r2SCAN meta-GGA predicts that Zn3Ge3P3Sb2As (Cm) has a mass density of 4.922 g cm⁻³, an average nearest-neighbor distance of 2.382 Å, a lattice parameter a of 6.957 Å, a unit cell dimension b of 12.06 Å, a length of lattice vector c of 7.032 Å and a conventional unit-cell parameter β of 109.2 degrees.

r2SCAN meta-GGA gives LiCaScF6 (P-6) a mass density of 3.562 g cm⁻³, an average nearest-neighbor distance of 2.101 Å, a lattice parameter a of 5.718 Å, a length of lattice vector c of 3.390 Å and a mean Li-site bond distance (CN = 9) of 2.435 Å.

r2SCAN meta-GGA predicts that LuRb₃Br₆ (#148) has a mass density of 3.756 g cm⁻³, an average nearest-neighbor distance of 2.953 Å, a lattice parameter a of 8.497 Å, a length of lattice vector c of 19.32 Å and an avg. NN distance (Br) of 2.749 Å.

r2SCAN meta-GGA gives ZnInMg₂Sr (#107) a mass density of 4.039 g cm⁻³, an average nearest-neighbor distance of 2.903 Å, a lattice parameter a of 4.568 Å, a length of lattice vector c of 12.47 Å and a mean Zn-site bond distance (CN = 5) of 2.791 Å.

DFT (PBEsol) gives AgSbS (#31) a mass density of 6.452 g cm⁻³, an average nearest-neighbor distance of 2.482 Å, a lattice parameter a of 3.799 Å, a unit cell dimension b of 5.406 Å, a length of lattice vector c of 6.558 Å and a mean Ag-site bond distance (CN = 6) of 2.702 Å.

HSE06 hybrid DFT gives KLaHf2O6 (P4/mmm) a mass density of 7.670 g cm⁻³, an average nearest-neighbor distance of 2.201 Å, a lattice parameter a of 4.075 Å, a length of lattice vector c of 8.226 Å and a mean Hf-site bond distance (CN = 6) of 2.057 Å.

DFT (PBEsol) gives CuRhAg₄ (#97) a mass density of 10.25 g cm⁻³, an average nearest-neighbor distance of 2.600 Å, a lattice parameter a of 6.292 Å, a length of lattice vector c of 4.895 Å and a mean Ag-site bond distance (CN = 15) of 3.026 Å.

DFT (PBEsol) gives Cr₇Ge (#200) a mass density of 7.883 g cm⁻³, an average nearest-neighbor distance of 2.309 Å, a lattice parameter a of 4.514 Å and an average Cr-site bond length (first coordination sphere) of 2.610 Å.

r2SCAN meta-GGA gives fcc copper (-1% uniaxial strain along [001]) a mass density of 9.239 g cm⁻³, an average nearest-neighbor distance of 2.522 Å, a shortest Cu–X distance (X in the first shell) of 2.522 Å, a maximum first-shell bond length around copper of 2.540 Å and a mean transverse strain ε_trans of 0.462 %. In the lab, unstrained Cu (fc cubic, Fm-3m) shows a density of 8.96 g/cm³ (293 K).

r2SCAN meta-GGA predicts that ZnMgTe₂ (#160) has a mass density of 4.605 g cm⁻³, an average nearest-neighbor distance of 2.689 Å, a lattice parameter a of 4.436 Å, a length of lattice vector c of 21.89 Å and a mean Te-site bond distance (CN = 4) of 2.724 Å.

r2SCAN meta-GGA gives VTi₂C₃ (#164) a mass density of 5.223 g cm⁻³, an average nearest-neighbor distance of 2.122 Å, a lattice parameter a of 3.012 Å, a length of lattice vector c of 7.392 Å and a mean Ti-site bond distance (CN = 6) of 2.148 Å.

r2SCAN meta-GGA gives TiY₂LaO (#123) a mass density of 5.497 g cm⁻³, an average nearest-neighbor distance of 2.595 Å, a lattice parameter a of 4.701 Å, a length of lattice vector c of 5.203 Å and a mean Ti-site bond distance (CN = 12) of 3.445 Å.

r2SCAN meta-GGA gives GaAuLaBa (#216) a mass density of 7.627 g cm⁻³, an average nearest-neighbor distance of 3.373 Å, a lattice parameter a of 7.791 Å and a mean Ba-site bond distance (CN = 8) of 3.373 Å.

r2SCAN meta-GGA predicts that AuFrS (#63) has a mass density of 6.328 g cm⁻³, an average nearest-neighbor distance of 2.750 Å, a lattice parameter a of 5.361 Å, a unit cell dimension b of 15.23 Å, a length of lattice vector c of 5.810 Å and a mean Au-site bond distance (CN = 2) of 2.336 Å.

r2SCAN meta-GGA gives MnNa₃H₆ (#148) a mass density of 2.032 g cm⁻³, an average nearest-neighbor distance of 1.843 Å, a lattice parameter a of 5.357 Å, a length of lattice vector c of 12.82 Å and a mean Mn-site bond distance (CN = 6) of 1.643 Å.

r2SCAN meta-GGA predicts that PTaO₄ (#38) has a mass density of 4.628 g cm⁻³, an average nearest-neighbor distance of 1.695 Å, a lattice parameter a of 6.593 Å, a unit cell dimension b of 5.484 Å, a length of lattice vector c of 5.477 Å and a mean P-site bond distance (CN = 6) of 2.825 Å.

DFT (PBEsol) gives Co₃Mo (#139) a mass density of 10.08 g cm⁻³, an average nearest-neighbor distance of 2.513 Å, a lattice parameter a of 3.556 Å, a length of lattice vector c of 7.103 Å and a mean Co-site bond distance (CN = 12) of 2.513 Å.

r2SCAN meta-GGA gives Al₅N₂PAs₂ (#8) a mass density of 3.482 g cm⁻³, an average nearest-neighbor distance of 2.103 Å, a lattice parameter a of 11.87 Å, a unit cell dimension b of 3.604 Å, a length of lattice vector c of 8.901 Å and a conventional unit-cell parameter β of 120.6 degrees.

DFT (PBEsol) gives CuAuPtHf (#119) a mass density of 16.74 g cm⁻³, an average nearest-neighbor distance of 2.811 Å, a lattice parameter a of 3.978 Å, a length of lattice vector c of 7.947 Å and a mean Au-site bond distance (CN = 12) of 2.812 Å.

r2SCAN meta-GGA gives ZrNbZn (I4mm) a mass density of 7.580 g cm⁻³, an average nearest-neighbor distance of 2.861 Å, a lattice parameter a of 2.899 Å, a length of lattice vector c of 13.01 Å and a mean Nb-site bond distance (CN = 13) of 3.052 Å.

DFT (PBEsol) gives Zn₂PbCs₂O₄ (#12) a mass density of 6.694 g cm⁻³, an average nearest-neighbor distance of 2.257 Å, a lattice parameter a of 14.13 Å, a unit cell dimension b of 3.582 Å, a length of lattice vector c of 6.921 Å and a conventional unit-cell parameter β of 108.9 degrees.

r2SCAN meta-GGA gives InSnNi₂ (#123) a mass density of 9.522 g cm⁻³, an average nearest-neighbor distance of 2.709 Å, a lattice parameter a of 4.419 Å, a length of lattice vector c of 3.133 Å and a mean Sn-site bond distance (CN = 12) of 2.848 Å.

r2SCAN meta-GGA gives CsGaSe2 (C2/c) a mass density of 4.277 g cm⁻³, an average nearest-neighbor distance of 2.768 Å, a lattice parameter a of 7.759 Å, a unit cell dimension b of 12.70 Å, a length of lattice vector c of 6.196 Å and a conventional unit-cell parameter β of 113.5 degrees. As measured, it has a = 7.646, b = 12.534, c = 6.163 Å (single crystal, 123 K, single-crystal X-ray diffraction, on the paper's own axes).

HSE06 hybrid DFT predicts that CdTi2O5 (Cmcm) has a mass density of 4.097 g cm⁻³, an average nearest-neighbor distance of 1.840 Å, a lattice parameter a of 3.704 Å, a unit cell dimension b of 10.86 Å, a length of lattice vector c of 11.61 Å and an average distance d_avg from Cd to the 4 nearest atoms of 2.215 Å.